Computed values

Cs2BeI4 (C2/m, No. 12) by HSE → calculated min. direct gap 4.65 eV
Fr2Si4O9 (P63/m, No. 176) by HSE → calculated min. direct gap 6.80 eV
GdAg8Hg16B7Se32 (P-4, No. 81) by HSE → calculated min. direct gap 0.84 eV
La3AlTiS7 (P63, No. 173) by HSE → calculated min. direct gap 1.29 eV
ilmenite-type magnesium metastannate (R-3, No. 148) by HSE → calculated min. direct gap 4.82 eV, mass per unit volume 5.64 g/cm3, decomposition energy ΔEd (compound minus competing phases) 15 meV per atom
Ca3Cd2As2Se2 (R-3m, No. 166) by HSE → calculated min. direct gap 1.96 eV, bandgap calculated with spin–orbit coupling (SOC) 1.83 eV
indium orthophosphate (I41/amd, No. 141) by HSE → calculated min. direct gap 5.25 eV, bandgap calculated with spin–orbit coupling (SOC) 5.24 eV [measured: InPO4 (orthorhombic, Cmcm): band gap = 4.5 eV]
silver orthothioantimonite (P21/c, No. 14) by HSE → calculated min. direct gap 2.34 eV, bandgap calculated with spin–orbit coupling (SOC) 2.28 eV [measured: Ag3SbS3 (R3c): band gap = 1.9 eV (approximate)]
CdBeSe2 (I-42d) by HSE → calculated min. direct gap 2.81 eV, bandgap calculated with spin–orbit coupling (SOC) 2.69 eV
Mg2SbI (I-42d) by HSE → calculated min. direct gap 2.44 eV, bandgap calculated with spin–orbit coupling (SOC) 2.21 eV
CdTa2O6 (P42/mnm) by HSE → calculated min. direct gap 4.27 eV
lithium dihydrogen arsenate (Pna21, No. 33) by HSE → calculated min. direct gap 6.34 eV
Be4PoTe3 (Pmn21, No. 31) by HSE → calculated min. direct gap 2.76 eV, bandgap calculated with spin–orbit coupling (SOC) 2.16 eV
BiMnSbS4 (Cmc21, No. 36) by HSE → calculated min. direct gap 1.99 eV
Cu2Mg10Zn13Te24 (Pm, No. 6) by r²SCAN → calculated min. direct gap 1.73 eV
GaAlO3 (R3c, No. 161) by r²SCAN → calculated min. direct gap 4.90 eV [measured: GaAlO3 (alloy, R-3c): band gap = 6.45 eV (film, XPS energy-loss onset)]
KBaAgSnTe4 (I222, No. 23) by r²SCAN → calculated min. direct gap 0.72 eV
TiGeF6 (P-1) by HSE → calculated min. direct gap 4.80 eV, bandgap calculated with spin–orbit coupling (SOC) 4.76 eV
LaAg2AlTe4 (I-42m) by r²SCAN → calculated min. direct gap 0.25 eV, bandgap calculated with spin–orbit coupling (SOC) 0.13 eV
CsBa2BiI2 (P-3m1, No. 164) by HSE → calculated min. direct gap 1.65 eV, bandgap calculated with spin–orbit coupling (SOC) 1.15 eV
BaAg2SiSe4 (P3121, No. 152) by HSE → calculated min. direct gap 2.37 eV
Be4TiN4 (C2/c, No. 15) by HSE → calculated min. direct gap 2.79 eV
Ba2PtTiO6 (Fm-3m, No. 225) by HSE → calculated min. direct gap 2.51 eV, bandgap calculated with spin–orbit coupling (SOC) 2.42 eV
Ta3Ir2PtAl2Sb (P-4m2, No. 115) by r²SCAN → calculated min. direct gap 0.49 eV
CdSiN2 (Pna21, No. 33) by HSE → calculated min. direct gap 3.34 eV, bandgap calculated with spin–orbit coupling (SOC) 2.81 eV
Ba6Ga10Al2O23(O2) (C2, No. 5) by HSE → calculated min. direct gap 4.97 eV, bandgap calculated with spin–orbit coupling (SOC) 4.97 eV
YSc3O6 (P21/m) by HSE → calculated min. direct gap 4.27 eV
spinel Li2ZnMn3O8 by HSE → calculated min. direct gap 3.66 eV
Ca3Mg3TlIn2Si3SbAs2 (P31m, No. 157) by HSE → calculated min. direct gap 0.64 eV
barium bismuth titanate (Cc, No. 9) by HSE → calculated min. direct gap 3.07 eV [measured: BaBi4Ti4O15 (orthorhombic Aurivillius, Cmc21): optical gap = 3.2 eV (direct, UV-vis absorption)]
BaHf2SnS6 (P21/m, No. 11) by HSE → calculated min. direct gap 1.52 eV
Mg2HgF6 (P42/mnm, No. 136) by HSE → calculated min. direct gap 5.27 eV